B2 RhY (space group No. 221) | LDA | volume 18.9 Å³/atom; vs experiment: volume = 19.77 Å³/atom (diffraction)
zinc-blende aluminum monophosphide (space group No. 216), uniaxial strain ∥ [001]: +1% | GLLB-SC | hole mass (harmonic mean over directions) 0.393 m_e